Calculated properties

PBE run on CuAl2-type CrSb2 (space group I4/mcm), (101)-oriented surface, 10.8 Å thin film finished: total magnetic moment per atom = 0.75 μB/atom
r2SCAN run on InGaS3 (space group Cm), (010)-oriented surface, 7.7 Å thin film finished: calculated minimum vertical band gap = 2.313 eV [experiment: bulk InGaS3 (P61): band gap = 2.73 eV (imaging spectroscopic ellipsometry)]
PBEsol run on KInS2 (space group I-42d) (remark: doubtful: the cell is unstable against strain in DFT) finished: C11 = 66.03 GPa, C12 = 25.82 GPa, C13 = 19.17 GPa, C33 = 19.45 GPa, C44 = 10.83 GPa
PBEsol run on IrAgCuAl9 (space group P4mm), neutral Ir-on-Al antisite (next to 4 Ag and 8 Al), 24-atom cell finished: density of states within about 0.4 eV of the Fermi energy = 0.346 states/eV per atom
PBE run on In3GaSe2S4 (space group P1) (remark: doubtful) finished: density of states within about 0.4 eV of the Fermi energy = 0.025 states/eV per atom
PBE run on Pt3Ge2 (space group Cmcm) finished: cell volume per atom = 16.6 A^3/atom [experiment: Pt3Ge2 (Pnma): volume = 15.83 Å³/atom (diffraction)]
PBE run on Al2PAs (space group P-4m2), Se substituting for As, 1 in 8 finished: unit-cell edge length a = 3.956 Å, cell length c = 5.644 Å, avg. dopant–NN distance (4 neighbors) = 2.565 Å, volume change per atom = -0.310 %
PBE run on VInB2O6 (space group R-3) finished: largest local magnetic moment (spin contribution) = 1.843 μB
r2SCAN run on YSc5N6 (space group P2/m), S substituting for N (site 4 of 4), 1 in 12 finished: unit-cell edge length a = 5.691 Å, b-axis length = 3.283 Å, cell length c = 8.017 Å, avg. dopant–NN distance (6 neighbors) = 2.450 Å, volume change per atom = 3.948 %
PBE run on WGeSi (space group I4mm), (110)-oriented surface, 9.3 Å thin film finished: work function = 4.37 eV
TPSS run on ZrTiVN3 (space group P3m1), neutral N vacancy (next to 3 V and 3 Zr), 24-atom cell finished: density of states within about 0.4 eV of the Fermi energy = 0.496 states/eV per atom
PBE run on YAlSc2In2N6 (space group C2) finished: mean nearest-neighbour (NN) distance of yttrium for a coordination number of 6 = 2.366 Å, mean nearest-neighbour (NN) distance of aluminum for a coordination number of 6 = 2.187 Å
PBE+D3(BJ) run on WSeS (space group P-3m1), 2D slab, 3-layer (remark: doubtful) finished: electron affinity (EA) = 3.55 eV
LDA run on W2Mo2SeSTe6 (space group Pm) (remark: doubtful: it includes the strain energy of another functional's geometry) finished: ΔH_mix relative to WMoSeTe3 (Pm) and WMoSTe3 (Pm) = -2.629 meV/atom
PBE0 run on wurtzite AlAs (space group P63mc), neutral O interstitial, 36-atom cell finished: calculated maximum gap around the Fermi energy = 3.017 eV, calculated energy gap between occupied and unoccupied states = 3.017 eV [experiment: undoped AlAs (zinc blende, F-43m): band gap = 2.1 eV (photoresponse of surface barrier contact)]
MACE-MPA-0 (machine-learned potential) run on Ti2ReB2 (space group P4/mbm), V_Re^{0}, 30-atom supercell, elemental reference states finished: ΔE_f = 3.22 eV
PET-OMat-S (machine-learned potential) run on BaSeS (space group Cc) finished: isotropic shear modulus μ (Hill approximation) = 11.52 GPa, VRH-averaged elastic modulus E = 30.73 GPa
PBEsol run on beta-FeB (space group Pnma), (001)-oriented surface, 7.9 Å thin film finished: density of states within about 0.2 eV of the Fermi energy = 0.662 states/eV per atom, near-E_F spin polarization = -43.27 %, largest local magnetic moment (spin contribution) = 1.848 μB
PBE run on WMoO6 (space group Pmc21), sheet, 1 layer finished: directionally averaged hole effective mass (harmonic mean) = 1.179 m_0
PET-OMat-S (machine-learned potential) run on Mo3ReTe8 (space group Pmm2), neutral Te vacancy (site 4 of 4), 24-atom cell, from the pure elements (remark: doubtful: it includes the strain energy of another functional's geometry) finished: ΔE_f = 2.66 eV
LDA run on C11b WSi2 finished: density of states within about 0.4 eV of the Fermi energy = 0.139 states/eV per atom
HSE06@PBE run on ordered Mg0.5Cd0.5Se (space group P3m1), (11-20)-oriented surface, 4.3 Å thin film finished: calculated minimum vertical band gap = 3.425 eV
HSE06@PBE run on rock-salt MgS finished: calculated bandgap = 3.86 eV
r2SCAN+rVV10 run on PbSbS2Br (space group C2/m), P_S (4-fold site), substitution level 1/12 finished: ΔE_sub = 1.86 eV